Rb2PdH4 in I4/mmm by PET-OMAD-S (machine-learned potential) → E$_{f}$ -0.3 eV per atom
In$_{5}$P$_{2}$As$_{3}$(100) in #119, d$_{slab}$ = 6.4 Å by HSE06 → computed energy gap 1.0 eV; vs expt.: In5P2As3 (alloy, F-43m): band gap = 0.79 eV (film, 77 K, photoluminescence)
La2Ag3CuAl4 in P-4m2, Ga substituting for Al (site 2 of 3), 5% Ga by MVS → DOS within ~0.4 eV of E$_{F}$ 0.562 states/eV per atom
Mo$_{2}$Se$_{3}$Te in #12 by r2SCAN+D3(BJ) → harmonic average of the effective mass of holes over crystal directions 1.131 m₀